DFT results

[LDA] galena (PbS) in Fm-3m, at 4 GPa: volume = 23 Å³ per atom [expt.: PbS (Fm-3m) at ambient pressure: volume = 26.15 Å³/atom (diffraction)]